In the lab, Ca5(PO4)3F (P63/m) shows a shear modulus of 46.4 GPa (fluorapatite, mineral, ultrasonic), a Young's modulus of 120 GPa (fluorapatite, mineral, ultrasonic), a Poisson's ratio of 0.27 (fluorapatite, isotropic polycrystal average), a C11 of 143.4 GPa (fluorapatite, single crystal, 298 K, natural crystal, ultrasonic pulse superposition), a C12 of 44.5 GPa (fluorapatite, single crystal, 298 K, natural crystal, ultrasonic pulse superposition) and a C13 of 56 GPa (apatite). When fluorapatite (calcium fluoride phosphate) is calculated with B3LYP, the shear modulus (isotropic average) is 38.9 GPa, the polycrystalline Young's modulus E is 101 GPa, the isotropic Poisson's ratio is 0.298, the C11 is 130 GPa, the C12 is 36.1 GPa and the C13 is 65.8 GPa.

We ran r2SCAN+U on Mo3Ni2O8 [P63mc, No. 186] and found that its net spin moment is 0.3 μB per atom.

In the lab, Ge (Fd-3m) shows a zone-centre LO phonon of 300.6 cm⁻¹ (diamond, 300 K). We ran PET-OMAD, harmonic, on a structure that the potential relaxed and DFT didn't on diamond-cubic germanium (remark: the same as without the splitting, since it has no polar mode) and found that its highest vibrational frequency at Γ including longitudinal-transverse optical splitting is 284 cm-1.

Experiment gives CaF2 (Fm-3m) a static permittivity of 6.7 (fluorite, 293 K). We ran DFT (PBEsol) on calcium fluoride [Fm-3m, No. 225] and found that its ε(0) is 8.

As measured, Ag8GeS6 (Pna21) has a volume of 19.99 Å³/atom (diffraction). When argyrodite Ag8GeS6 is calculated with HSEsol, the average volume per atom is 19 A^3/atom.

We ran revPBE+D3 on manganese tungstate [P2/c, No. 13] (remark: D3 may have made this false) and found that its shear modulus (isotropic average) is 55.2 GPa, its polycrystalline Young's modulus E is 144 GPa, its isotropic Poisson's ratio is 0.308, its C11 is 185 GPa, its C12 is 81.6 GPa and its C13 is 95.9 GPa.

We ran LAK on PtTe [R-3m] and found that its compressional wave velocity v_p is 2.56 km/s, its shear wave velocity is 1.34 km/s and its Debye temp. is 143 K.

Experiment gives Bi4Ge3O12 (I-43d) a band gap of 4.1 eV (eulytite, 298 K, approximate value). When eulytine-type bismuth germanate (on the r2SCAN structure) is calculated with hybrid DFT (HSE06), the computed band gap is 5.0 eV.

We ran LAK on MoPt2-type VPt2 [Immm] and found that its m_spin(V) is 1.35 μ_B.

When cubic elpasolite Cs2F6KMn is calculated with PBE+U (remark: in the listed cell's axes, as a mean over any domains of the calculated I4/mmm structure), the C11 is 56.4 GPa, the C12 is 17.7 GPa, the C13 is 17.7 GPa, the C33 is 56.4 GPa, the C44 is 12.8 GPa and the C66 is 12.8 GPa.

When AsKSe2 [Cc, No. 9] is calculated with DFT (r2SCAN), the lattice parameter a is 7.845 Å, the b-axis length is 10.757 Å, the c-axis length is 12.768 Å and the lattice parameter β is 108.11 degrees.

We ran HSE06+D3 on Cd2EuP2 [P-3m1, No. 164] and found that its enthalpy of formation is -0.7 eV/atom.

When PbB4O7 (Pmn21) is measured, the volume is 8.58 Å³/atom (293 K, diffraction). When PbB4O7 [Pmn21] is calculated with AM05, the average volume per atom is 9 A^3/atom.

We ran hybrid DFT (HSE06) on B10Ba2O17 [P-1, No. 2] (remark: it relaxed far from the starting structure) and found that its lattice parameter a is 6.743 Å, its b-axis length is 10.008 Å, its c-axis length is 10.152 Å, its unit cell angle ∠(b, c) is 75.62 degrees, its lattice parameter β is 82.70 degrees and its unit-cell parameter γ is 72.43 degrees.

When HgCr2S4 (Fd-3m) is measured, the ordered moment is 2.71 μB (for Cr, 4.2 K). When mercury chromium sulfide [Fd-3m, No. 227] is calculated with r2SCAN+rVV10, the m_spin(Cr) is 2.78 μ_B.

We ran r2SCAN+D4 on Cs2SnI6 [Fm-3m] and found that its enthalpy of formation is -1.1 eV/atom.

Experiment gives AgGaS2 (I-42d) a Debye temperature of 255 K (T -> 0 K). When chalcopyrite AgGaS2 [I-42d] is calculated with hybrid DFT (HSE06), the Debye temp. is 265 K.

When MgBr2 (P-3m1) is measured, a = 3.839 Å (CdI2 type). When magnesium bromide [P-3m1, No. 164] is calculated with PBE0, the lattice parameter a is 3.853 Å and the c-axis length is 7.155 Å.

When rhombohedral cesium germanium bromide (on the r2SCAN+rVV10 structure) is calculated with QSGW, the computed direct band gap is 2.70 eV.

In the lab, GdNi (Cmcm) shows a formation enthalpy of -60 kJ/mol (by direct synthesis calorimetry). We ran r2SCAN+rVV10 on GdNi [Cmcm, No. 63] and found that its enthalpy of formation is -0.3 eV/atom.

Experimentally, CuAl2O4 (Fd-3m) has a formation enthalpy of -1824 kJ/mol, or -2.701 eV/atom (powder, DSC of the reaction with CO). We ran r2SCANh on copper aluminate [Fd-3m, No. 227] and found that its enthalpy of formation is -2.6 eV/atom.

When strontium yttrium tantalate [P21/c, No. 14] is calculated with revPBE+D3, the electronic contribution to the dielectric constant is 4.33.

Experiment gives NdPt2 (Fd-3m) a formation enthalpy of -1.015 eV/atom (powder, direct synthesis calorimetry). When MgCu2-type NdPt2 is calculated with DFT-LDA, the enthalpy of formation is -1.1 eV/atom.

Measurements on Ba4Ru3O10 (Cmce) find an ordered moment of 1 μB (for Ru, neutron powder diffraction). When Ba4Ru3O10 [Cmce] is calculated with hybrid DFT (HSE06), the m_spin(Ru) is 1.23 μ_B.